## thallium zinc phosphate (TlZnPO4) (No. 4), (100) face, terminated by Tl over O, from the bulk band edges
r2SCAN meta-GGA results
conduction band minimum below the vacuum level: 2.14 eV

## zinc-blende InP (F-43m), (110) surface, ending in InP over InP, from the bulk band edges
HSE06 hybrid DFT results
conduction band minimum below the vacuum level: 4.15 eV
observed: electron affinity = 4.4 eV ((110) face, derived from the photoelectric threshold)

## double perovskite strontium magnesium molybdate(100) surface (No. 87), terminated by O over O, from the bulk band edges
r2SCAN meta-GGA results
conduction band minimum below the vacuum level: 3.86 eV

## AgCd2InS4(001) surface (No. 8), terminated by Cd over S, from the bulk band edges
HSE06 hybrid DFT results
conduction band minimum below the vacuum level: 4.45 eV

## Ag2SnTeSe2 (Cmc21), (110) surface, ending in half a plane of Se over Ag, from the bulk band edges
r2SCAN+rVV10 results
conduction band minimum below the vacuum level: 5.16 eV

## Ba3GeO5(101) surface (No. 140), terminated by a half-occupied layer of O over O and Ba, from the bulk band edges
HSE06 hybrid DFT results
conduction band minimum below the vacuum level: 0.45 eV

## ordered Ga0.25Al0.75N(010) surface (No. 6), terminated by Al2N2 over GaAlN2, from the bulk band edges
HSE06 hybrid DFT results
conduction band minimum below the vacuum level: 1.69 eV

## ordered Ba0.75Sr0.25O(201) surface (No. 65), terminated by Ba3SrO4 over Ba3SrO4, from the bulk band edges
r2SCAN meta-GGA results
conduction band minimum below the vacuum level: 0.88 eV

## Sr2MgWO6 (I4/m), (001) surface, ending in Sr2O2 over MgWO4, from the bulk band edges
HSE06 hybrid DFT results
conduction band minimum below the vacuum level: 0.96 eV

## SrLaO2(O2) (No. 8), (110) face, terminated by O over O and La, from the bulk band edges
r2SCAN meta-GGA results
conduction band minimum below the vacuum level: 5.58 eV

## BaTiSi3O9 (P-6c2), (0001) surface, ending in half a plane of BaTi over 3 O, from the bulk band edges
HSE06 hybrid DFT results
conduction band minimum below the vacuum level: -0.33 eV

## LaY3O6(110) surface (No. 206), terminated by YO over O and Y2O2, from the bulk band edges
HSE06 hybrid DFT results
conduction band minimum below the vacuum level: 0.27 eV

## Ag2CdSiSe2S2(100) surface (No. 5), terminated by a half-occupied layer of Ag over Se, from the bulk band edges
r2SCAN meta-GGA results
conduction band minimum below the vacuum level: 4.04 eV

## tantalum dioxide (TaO2) (No. 14), (11-1) face, terminated by O over O and Ta, from the bulk band edges
r2SCAN meta-GGA results
conduction band minimum below the vacuum level: 3.58 eV

## ordered Cd0.5Zn0.5Te(102) surface (No. 122), terminated by Te over Cd2Zn2Te2, from the bulk band edges
r2SCAN+rVV10 results
conduction band minimum below the vacuum level: 4.01 eV

## MgMo2O4(100) surface (No. 227), terminated by a half-occupied layer of Mo2O4 over Mg, from the bulk band edges
HSE06 hybrid DFT results
conduction band minimum below the vacuum level: 2.97 eV

## ordered In0.75Ga0.25N(11-1) surface (No. 8), terminated by In2N2 over InGaN2, from the bulk band edges
r2SCAN meta-GGA results
conduction band minimum below the vacuum level: 4.60 eV

## ordered Hf0.5Zr0.5O2(100) surface (No. 125), terminated by 2 O over HfZr, from the bulk band edges
HSE06 hybrid DFT results
conduction band minimum below the vacuum level: 3.49 eV

## CsMgH3 (R-3m), (10-11) surface, ending in half a plane of CsH over Cs, from the bulk band edges
r2SCAN meta-GGA results
conduction band minimum below the vacuum level: 0.52 eV

## Rb4B9S9(001) surface (No. 2), terminated by Rb over S, from the bulk band edges
HSE06 hybrid DFT results
conduction band minimum below the vacuum level: 1.12 eV

## copper monofluorophosphate (CuPO3F) (No. 2), (011) face, terminated by F over O, from the bulk band edges
HSE06 hybrid DFT results
conduction band minimum below the vacuum level: 4.85 eV

## Sr3AsN(121) surface (No. 62), terminated by Sr (out of 4 Sr) over 3 Sr (out of 4 Sr) and Sr, from the bulk band edges
r2SCAN+rVV10 results
conduction band minimum below the vacuum level: 0.74 eV

## MgAl2Te4 (I-4), (100) surface, ending in Te over half a plane of Te and MgAl2, from the bulk band edges
r2SCAN+rVV10 results
conduction band minimum below the vacuum level: 3.88 eV

## trigonal iron thiogallate(0001) surface, terminated by S over Ga, from the bulk band edges
HSE06 hybrid DFT results
conduction band minimum below the vacuum level: 3.45 eV